Benchmark for Nb3Au (Pm-3n)

Band gap. Calculations give 0.00 eV with PBEsol, 0.00 eV with r²SCAN, 0.00 eV with HISS, 0.00 eV with optPBE-vdW, 0.00 eV with HSE06, 0.00 eV with OFR2, 0.00 eV with revTPSS, 0.00 eV with rSCAN, 0.00 eV with PBEsol+DMFT, 0.00 eV with PBE, 0.00 eV with LDA, 0.00 eV with HSE12, 0.00 eV with BEEF-vdW and 0.00 eV with rMS-RPBEl. Experiment gives 0 eV (A15, a metal, no gap).

Volume. Calculations give 17.93 Å³/atom with PBE, 17.64 Å³/atom with PBE0, 17.57 Å³/atom with vdW-DF3-opt2, 16.96 Å³/atom with LDA, 17.32 Å³/atom with PET-OMAD-S (machine-learned potential), 18.75 Å³/atom with BLYP, 17.93 Å³/atom with rSCAN, 18.38 Å³/atom with rVV10, 17.31 Å³/atom with PBEsol, 16.97 Å³/atom with revPBE+D3, 17.66 Å³/atom with r2SCAN+D4, 17.75 Å³/atom with r²SCAN, 17.8 Å³/atom with MACE-MPA-0 (machine-learned potential) and 17.21 Å³/atom with HSEsol. Measurements give 17.73 Å³/atom (diffraction) and 17.66 Å³/atom (diffraction).

Debye temperature. Calculations give 270.1 K with HSE06, 305 K with OFR2, 318.6 K with PBEsol, 312 K with PBE+D3, 316 K with revTPSS, 292 K with revPBE, 320 K with LAK, 323 K with revPBE+D3, 292 K with B3LYP, 318 K with SCAN, 311.2 K with r²SCAN, 314 K with LDA, 290 K with RPBE and 297 K with PBE. Measurements give 253 K (by calorimetry) and 280 K (A15, calorimetric).

Lattice constant a. Calculations give 5.207 Å with HSE06, 5.184 Å with vdW-DF-cx, 5.251 Å with BEEF-vdW, 5.193 Å with SCAN, 5.17 Å with PBEsol, 5.197 Å with OFR2, 5.279 Å with rVV10, 5.288 Å with LAK, 5.204 Å with optB86b-vdW, 5.207 Å with PBE0, 5.139 Å with LDA, 5.233 Å with PBE, 5.189 Å with revTPSS and 5.214 Å with r²SCAN. In the lab it is 5.21 Å (A15), 5.2 Å (A15), 5.205 Å (A15) and 5.203 Å (W3O type (cP8), polycrystal, X-ray diffraction).